Formula & Symmetry & Case & Method & Remark & Result & experiment \\
\hline
stannite Cu2CdGeSe4 & I-42m & Sb substituting for Cd, 1 in 5 & HSE06 & - & calculated widest gap near the Fermi level 0.581 eV; calculated gap between filled and empty levels 0.545 eV; net spin moment of the cell 1 μB; largest spin moment on one atom 0.357 μB & undoped Cu2CdGeSe4 (α, stannite type, I-42m): band gap = 1.29 eV \\
chalcopyrite ZnSnAs$_{2}$ & - & - & HSE06 & - & calculated widest gap near the Fermi level 0.770 eV; calculated gap between filled and empty levels 0.770 eV & band gap = 0.7 eV (polycrystal, thermal gap from Arrhenius slope of high-temperature conductivity) \\
Sr$_{2}$AlBiO$_{6}$ & P2$_{1}$/c, no. 14 & - & DD-RSH-CAM & doubtful & calculated widest gap near the Fermi level 3.834 eV & - \\
CsSc2F7 & Cmmm & neutral F vacancy (site 2 of 3), 30-atom cell & HSE06 & - & calculated widest gap near the Fermi level 5.534 eV; calculated gap between filled and empty levels 1.945 eV; net spin moment of the cell 1 μB; largest spin moment on one atom 0.119 μB & - \\
Ag$_{2}$Mo$_{2}$O$_{7}$ & P$\bar{1}$, no. 2 & Hg-for-Ag substitution (5-fold site), 1 out of 8 & HSE06 & doubtful: a hybrid seldom loses a moment, so this one has probably kept a false state from its start & calculated widest gap near the Fermi level 1.477 eV; calculated gap between filled and empty levels 0.000 eV; net spin moment of the cell 0.000 μB; largest spin moment on one atom 0.000 μB & undoped Ag2Mo2O7 (P-1): band gap = 2.63 eV (diffuse reflectance) \\
In$_{2}$Al$_{4}$AsSb$_{5}$ & P1, no. 1 & - & r2SCAN0 & - & calculated widest gap near the Fermi level 1.790 eV; calculated gap between filled and empty levels 1.790 eV & - \\
Cd$_{3}$ZnSn$_{2}$O$_{8}$ & Imm2, no. 44 & neutral antisite Zn on the Cd sublattice (6-fold site), calculated in a cell of 28 atoms & DD-r2SCANH & - & calculated widest gap near the Fermi level 2.884 eV; calculated gap between filled and empty levels 2.884 eV & - \\
CaAlAsO & P6$_{3}$mc, no. 186 & neutral O vacancy, calculated in a cell of 32 atoms & HSE06 & - & calculated widest gap near the Fermi level 2.287 eV; calculated gap between filled and empty levels 2.287 eV & - \\